Calculated properties

## RbK2NaBr4 [P2/m], +3% biaxial strain in the (001) plane, other dimensions held
optPBE-vdW results
energy relative to the unstrained cell: 5.924 meV/atom
mean in-plane stress, positive in tension: 0.930 GPa

## Al$_{3}$BAs$_{4}$ [Amm2, No. 38]
revTPSS results
calculated smallest direct gap: 0.506 eV

## HgSn [Pm-3m]
r2SCAN+rVV10 results
density of states within about 0.2 eV of the Fermi level: 0.425 states/eV per atom
mean Fermi velocity: 13.44 10⁵ m/s

## Mn [R$\bar{3}$m, No. 166], at 5 gigapascals
HSE06 hybrid DFT results
volume: 10 Å³/atom
experiment: Mn (I-43m) at ambient pressure: volume = 12.21 Å³/atom (298 K, diffraction)